Calculated properties

| Formula | Symmetry | System | Theory | Remark | Result | measured |
|---|---|---|---|---|---|---|
| gamma-brass Ag₅Zn₈ | - | ε_[111] = -1.5%, uniaxial | CHGNet 0.3.0 (machine-learned potential) | - | V/N 16.1 Å3/atom | unstrained Ag5Zn8 (I-43m): volume 15.62 Å³/atom (diffraction) |
| TiWAl | P6̄m2 | at a pressure of 7.5 GPa | GGA-PBE | - | V/N 15.3 Å3/atom | - |
| AlN | P6₃/mmc | - | MEAM (force field) | - | V/N 9.0 Å3/atom | AlN (P63mc): volume 10.43 Å³/atom (diffraction) |
| Ge-III | - | ε_[110] = +1.5%, uniaxial | HSE | doubtful: the step to a band edge, which was taken from another method's bands, may not hold here | theoretical energy band gap 0.62 eV | - |
| MgZnO₂ | Cmmm | under biaxial strain of -1.6% in the (001) plane | rigid-ion Morse (force field) | - | V/N 12.2 Å3/atom | - |
| C | - | 2D sheet, +3% equibiaxial in-plane strain | PET-MAD-S 1.6 (machine-learned potential) | - | E(ε) − E(0) 46.45 meV per atom; avg. in-plane σ2D (tension > 0) 8.907 N/m | - |
| MgNiCr₄O₈ | F4̄3m | - | GGA-PBEsol | doubtful | formation enthalpy -1.95 eV per atom | - |
| MnS | P6₃/mmc | at a pressure of 2 GPa | GGA-PBE | - | density of states N(E) averaged over approximately EF ± 0.2 eV 0.596 states/eV per atom; electron spin polarization in an energy window around EF -16.28 %; largest local spin magnetic moment μ_spin 1.949 μB | MnS (α, Fm-3m) at ambient pressure: ordered moment 5 μB (for Mn, 4.2 K) |
| WSSe | R3m | - | GFN1-xTB (tight binding) | - | Voigt–Reuss–Hill shear modulus 45.15 GPa; Young's modulus (Voigt–Reuss–Hill average) 108.6 GPa; single-crystal elastic constant C11 199.9 GPa; single-crystal elastic constant C12 29.61 GPa; single-crystal elastic constant C13 14.57 GPa | - |
| AgCuIn₂ | Pmm2 | at a pressure of 4 GPa | r²SCAN | - | density of states N(E) averaged over approximately EF ± 0.2 eV 0.261 states/eV per atom; ⟨vF⟩ 9.891 10⁵ m/s | - |
| Li₅Ni₂O₂F₅ | I4/mmm | - | PBE+U | - | formation enthalpy -2.61 eV per atom | - |
| TlGaAs₂ | P4/mmm | - | r²SCAN | - | V/N 23.3 Å3/atom | - |
| alpha-NaS | - | ε_[11̄00] = -3%, uniaxial | HSE06@PBE | - | theoretical energy band gap 1.77 eV | - |
| CdZn₃Se₄ | Amm2 | - | PW91 | - | V/N 26.2 Å3/atom | - |
| Ge₂BiSbTe₅ | R3m | - | GGA-PBE | doubtful: it includes the strain energy of another functional's geometry | formation enthalpy -0.12 eV per atom | - |
| MoPF | P6̄m2 | - | DFT-LDA | - | density of states N(E) averaged over approximately EF ± 0.2 eV 0.996 states/eV per atom; electron spin polarization in an energy window around EF 13.34 % | - |